DFT results

crystal; symmetry; case; theory; result; observed
BaBe₂N₂; I4/mcm, no. 140; Beᵢ (q = 0) center, 30-atom host supercell, chemical potentials taken from the elemental phases; r2SCAN; E_f 2.9 eV; -
Ba₂YSnO₆; Fm-3m, no. 225; -; r2SCAN; ΔHf -2.8 eV atom⁻¹; -
Sr₂SnO₄; P4₂/ncm, no. 138; Zr_Sn center, 1 out of 4; optB88-vdW; "calculated widest DOS gap near the Fermi level EF 3.066 eV; calculated energy gap between occupied and unoccupied states 3.066 eV"; undoped Sr2SnO4 (Cmce): optical gap = 4.6 eV (roughly, at an unstated temperature, by optical absorption)
CdHgZn2S3Se; Cm; -; PBEsol; B0 65 GPa; -